Computed values

DFT-PBEsol gives hafnium monoxide in Fm-3m (remark: without LO-TO splitting) a highest Γ-point phonon frequency of 374 1/cm.

PET-OMat-S (machine-learned potential) gives Si4GeC3 in P-43m (remark: without LO-TO splitting) a highest Γ-point phonon frequency of 662 1/cm.

DFT (LDA) predicts that Al2NP in R3m (uniaxial strain ∥ [1-100]: -0.5%) (remark: without LO-TO splitting) has a highest Γ-point phonon frequency of 651 1/cm.

GFN1-xTB (tight binding) gives hcp copper in P63/mmc (remark: without LO-TO splitting) a highest Γ-point phonon frequency of 149 1/cm.

PET-OMAD-S (machine-learned potential) gives NaGaSeTe in P4/mmm (remark: without LO-TO splitting) a highest Γ-point phonon frequency of 248 1/cm.

DFT-PBE predicts that HgPb2TeO6 in Fm-3m (remark: without LO-TO splitting) has a highest Γ-point phonon frequency of 698 1/cm.

DFT-PBE gives 2H-CuGaO2 in P63/mmc (remark: without LO-TO splitting) a highest Γ-point phonon frequency of 723 1/cm. In experiments on CuGaO2 (rhombohedral delafossite, R-3m), the highest zone-centre phonon is 729 cm⁻¹ (Raman spectroscopy).

MACE-MPA-0 (machine-learned potential) gives GeTiCSn in P3m1 (remark: doubtful: it relaxed to a cell whose proportions differ from the given one's by over 8%; without LO-TO splitting) a highest Γ-point phonon frequency of 620 1/cm.